First-principles data

When tetragonal Ag₂TiV₃Zr₆ [No. 107] is calculated with PBEsol (remark: doubtful), the density of states N(E) averaged over approximately EF ± 0.4 eV is 1.250 states/eV per atom, the spin polarization around the Fermi energy is -2.29 % and the maximum local spin moment is 1.359 μB.
We ran HSE06 on the (100) face of tetragonal BaPdSn₃ [No. 107] (9.8 Å film) and found that its work function φ is 3.77 eV.
When monoclinic NbRb₆Se₆TaTe₂ [No. 8] is calculated with HSE06, the calculated E_gap is 2.54 eV.
When the (010) face of monoclinic AlB₂GaP₄ [No. 8] (3.5 Å film) is calculated with r2SCAN, the E_vac − E_CBM is 4.12 eV.
We ran AM05 on the (11-20) surface of Si4C [R-3m] (7.0 Å film) and found that its work function φ is 4.38 eV.
When the (10-10) surface of ScHf2N3 [P-3m1] (8.2 Å film) is calculated with r²SCAN+SOC, the work function φ is 4.15 eV.
We ran r2SCAN on the (100) surface of Pb2HfRuO6 [I4/m] (11.3 Å film) and found that its E_vac − E_CBM is 4.53 eV.
When Nᵢ⁰ in tetragonal BLaPtRh₂ [No. 123] (30-atom cell, from the pure elements) is calculated with SG4 (remark: doubtful: it includes the strain energy of another functional's geometry), the formation energy is 1.09 eV.
When a 2D sheet of CdCl2-type cadmium dibromide (1 layer) is calculated with HSE06@PBE, the E_vac − E_CBM is 3.56 eV.
When the (010) surface of Ca2Cu2Si [C2/c] (11.0 Å film) is calculated with vdW-DF2, the work function φ is 3.47 eV.
We ran r2SCAN on Cd_Sc in rock salt scandium(III) nitride (1 in 27) and found that its unit cell dimension a is 4.508 angstrom, its average distance from the impurity site to the 6 nearest atoms is 2.370 angstrom and its volumetric strain based on volume per atom is 0.635 %.
We ran r2SCAN on the (110) surface of Ti3NbFe2 [P4/mmm] (4.1 Å film) and found that its mean NN distance is 2.382 angstrom, its distance between the top and bottom atomic planes of the slab is 2.127 angstrom and its minimum distance between any two atoms is 2.296 angstrom.
As measured, AlN (P63mc) has a volume of 10.43 Å³/atom (diffraction). When rock salt aluminium nitride is calculated with vdW-DF3-opt2, the average volume per atom is 8.4 Å³ per atom.
We ran r²SCAN+rVV10 on Vac_La⁰ in rhombohedral Ba₂CoLa₂O₁₂Te₂ [No. 148] (38-atom cell) (remark: doubtful: the run may have ended in a false, metastable or unconverged electronic or spin state) and found that its net spin magnetization integrated over the cell is 9 μB and its maximum local spin moment is 3.094 μB.
We ran LDA on the (11-20) face of hexagonal Mo₂Ru₃W [No. 187] (5.5 Å film) and found that its density of states N(E) averaged over approximately EF ± 0.2 eV is 1.090 states/eV per atom.
We ran rVV10 on a sheet of ScI3 [R-3] (4 layers) and found that its cleavage energy is 0.29 J m-2.